DFT results

## MgTiGe2O7 [C2]
HSE06 results
volume: 12 A^3/atom

## Rh2Au4In7Sn [Pm]
r²SCAN results
volume: 22 A^3/atom

## YAB (YAl3B4O12) [R32]
HSE06 results
volume: 9 A^3/atom
experimental value: volume = 9.02 Å³/atom (diffraction)

## Pt2FeNi [Imm2]
SevenNet-0 (machine-learned potential) results
volume: 13 A^3/atom

## BiGa2AlN4 [I-4]
r²SCAN-L results
volume: 13 A^3/atom

## Sc6S2OSe6 [Imm2]
HSE06 results
volume: 32 A^3/atom

## Sr3Sc2ZrO9 [P-3m1]
MACE-MPA-0 (machine-learned potential) results
volume: 14 A^3/atom

## ZrMoSn2S8 [C2/m]
PET-MAD-S 1.6 (machine-learned potential) results
volume: 23 A^3/atom

## CdBe7S5Se3 [P3m1]
r²SCAN results
volume: 17 A^3/atom

## Lu3Ru2Pt [P4/mmm]
PBEsol results
volume: 18 A^3/atom

## Hf2TiSiC4 [P3m1], P3m1 order with 40% unlike pairs
PBEsol results
volume: 14 A^3/atom

## Mo2W2PdPt7 [Pmm2], +0.75% biaxial strain in the (001) plane
PET-OMat-S (machine-learned potential) results
volume: 16 A^3/atom

## sodium tetrafluoroaurate (NaAuF4) [P4/mmm]
r²SCAN results
volume: 19 A^3/atom
experimental value: NaAuF4 (I4/mcm): volume = 13.90 Å³/atom (diffraction)

## ZnY2Pd3 [P4/mmm], +1% biaxial strain in the (001) plane
r²SCAN results
volume: 19 A^3/atom

## Ni4Cu5Al3 [P3m1]
HSE06 results
volume: 12 A^3/atom

## Sn2PbBi2 [I4/mmm]
optB86b-vdW results
volume: 32 A^3/atom

## Ga4BP5 [I-4m2]
SCAN+rVV10 results
volume: 18 A^3/atom

## AlB4N5 [I-4], +1.5% uniaxial strain along [001]
r²SCAN results
volume: 7 A^3/atom

## HfTiGe [P4/nmm], +3% biaxial strain in the (110) plane
rMS-RPBEl results
volume: 18 A^3/atom

## TiSn3SSe7 [P3m1], at 4 GPa
PET-MAD-S 1.6+D3(BJ) (machine-learned potential) results
volume: 23 A^3/atom

## Zn2Ga3AlIn2 [Immm]
PBEsol results
volume: 19 A^3/atom

## MgLi2SiTe4 [I-42m]
HSE06 results
volume: 30 A^3/atom

## LaTaN2O [P4mm]
HSE06 results
volume: 14 A^3/atom

## InGa2TeSe2 [P3m1], +2% biaxial strain in the (0001) plane
PET-OMAD-S+D3(BJ) (machine-learned potential) results
volume: 27 A^3/atom